Calculated properties

PBEsol on HSE06 bands with spin–orbit coupling run on B3 AlP, -1% equibiaxial strain in (001) finished: mean mobility of electrons over crystal directions at 300 K = 595.0 cm² V⁻¹ s⁻¹, average in-plane electron mobility at 300 K (strain plane) = 519.0 cm² V⁻¹ s⁻¹, out-of-plane electron mobility at 300 K under in-plane strain = 747.2 cm² V⁻¹ s⁻¹, directionally averaged hole mobility at 300 K = 133.7 cm² V⁻¹ s⁻¹, in-plane averaged hole mobility μ_h (strained plane, T = 300 K) = 140.2 cm² V⁻¹ s⁻¹, μ_h (300 K, perpendicular to the strained plane) = 120.7 cm² V⁻¹ s⁻¹ [experiment: unstrained AlP (F-43m): electron mobility = 80 cm²/(V s) (295 K, Hall mobility)]
GGA-PBEsol run on B2NP [P3m1], +1.5% equibiaxial strain in (0001) finished: volume per atom = 8.9 Å3/atom
GGA-PBEsol run on 2H-SiC, -0.5% equibiaxial strain in (10-10) finished: c = 5.023 Å, crystallographic density D_x = 3.247 g/cm3, average nearest-neighbor distance = 1.878 Å, shortest Si–neighbor distance in the first coordination shell = 1.878 Å, longest Si bond length in the first coordination shell = 1.889 Å, strain component in the direction normal to (10-10) = 0.165 % [experiment: unstrained SiC (2H wurtzite, P63mc): density = 3.2 g/cm³ (single crystal, X-ray density, X-ray diffraction); unstrained SiC (2H, P63mc): a = 3.076, c = 5.058 Å]
GGA-PBE run on HfTaNb2C4 [P4/mmm] finished: density of states within about 0.2 eV of the Fermi energy = 0.309 states/eV per atom
PET-OMAD-S (machine-learned potential) run on Li2CuGe [F-43m] finished: polycrystalline longitudinal sound velocity = 4.913 km/s, transverse sound velocity v_t of the polycrystalline aggregate = 2.861 km/s, θ_D from the mean sound velocity = 405.2 K
HSE06@PBE run on MgMoN2 [P6_3/mmc], pressurized to 12 GPa finished: calculated lowest direct band-gap energy E_dir = 2.338 eV
GGA-PBE run on MgZn2Se2Te [P3m1] finished: m_e* = 0.12 m_e
GGA-PBEsol run on CuRhAl2 [P4/mmm] finished: elastic stiffness coefficient c13 = 148.7 GPa, elastic stiffness coefficient c33 = 229.3 GPa, elastic stiffness coefficient c44 = 114.1 GPa, Drude plasma energy ħω_p averaged over directions = 6.470 eV, free-carrier plasma energy in the ab plane = 7.016 eV, ω_p ∥ c = 5.209 eV
GGA-PBEsol run on WMoC [P3m1] finished: elastic stiffness coefficient c13 = 234.0 GPa, elastic stiffness coefficient c33 = 538.1 GPa, elastic stiffness coefficient c44 = 159.8 GPa, Drude plasma energy ħω_p averaged over directions = 6.756 eV, free-carrier plasma energy in the ab plane = 6.206 eV, ω_p ∥ c = 7.739 eV
LDA run on VCoSi [F-43m] finished: volume per atom = 12.5 Å3/atom [experiment: VCoSi (Pnma): volume = 12.23 Å³/atom (293 K, diffraction)]
revTPSS run on zinc-blende CdS finished: volume per atom = 25.7 Å3/atom [experiment: volume = 24.81 Å³/atom (diffraction)]
SevenNet-l3i5 (machine-learned potential) run on K2NiF4-type K2ZnF4 finished: ΔH_f = -2.67 eV/atom